DFT results

According to HSE06, ordered Mg$_{0.6}$Zn$_{0.4}$Se$_{0.4}$Te$_{0.6}$ (R3m) (+3% equibiaxial strain in (10-10)) has a calculated band-gap energy of 1.60 eV.
At the r2SCAN level, ordered SrBr$_{0.75}$Cl$_{1.25}$ (Pm) (+3.6% [100]/[010] shear strain) shows a calculated band-gap energy of 5.60 eV.
At the r2SCAN level, SnIn$_5$Sb$_3$Te (P1) (-2.4% strain applied along the [010] axis) (remark: doubtful: the gap is so narrow that the bands may be crossed or inverted) shows a calculated band-gap energy of 0.05 eV.
According to AM05, Cd2Zn3S4Se (I-4m2) has a calculated band-gap energy of 1.29 eV.
At the HSE06 level, Ti$_2$NbZrN$_4$ (Pmm2) (at the lattice parameters of ZrNbW$_2$N$_4$) shows a calculated band-gap energy of 0.00 eV.
When SiP (Cmc21) is measured, the band gap is 1.71 eV. According to HSE06+D3(BJ), silicon phosphide (P-3m1) has a calculated band-gap energy of 0.79 eV.
According to r2SCAN, TiAg$_2$CaS$_4$ (I-4) has a calculated band-gap energy of 1.58 eV.
According to HSE06, TaLa$_2$LiS$_4$O$_2$ (P1) has a calculated band-gap energy of 2.47 eV.